{"compound": "GeSiW", "space_group": "I4mm, no. 107", "method": "PET-OMAD-S (machine-learned potential)", "bulk modulus [GPa]": 200}
{"compound": "Al₄As₂InP₃", "space_group": "Cm, no. 8", "method": "PET-OMat-S (machine-learned potential)", "remark": "without LO-TO splitting", "highest zone-center phonon frequency [cm⁻¹]": 421}
{"compound": "C₅HfTa₄", "space_group": "R-3m, no. 166", "system": "substitutional Zr impurity at the Hf site, 1 out of 4", "method": "r²SCAN", "lattice constant a [Å]": 3.182, "lattice constant c [Å]": 38.91, "mean distance from the doped site to its 6 nearest neighbours [Å]": 2.308, "change in volume per atom [%]": 0.215}
{"compound": "cubic K2SiF6", "space_group": "Fm-3m", "system": "(110) surface, 11.4 Å film", "method": "HSEsol", "calculated smallest direct gap [eV]": 8.974, "lab value": "bulk K2SiF6 (Fm-3m): optical gap = 9.6 eV (powder, 7.3 K, exciton peak in synchrotron VUV luminescence excitation spectrum)"}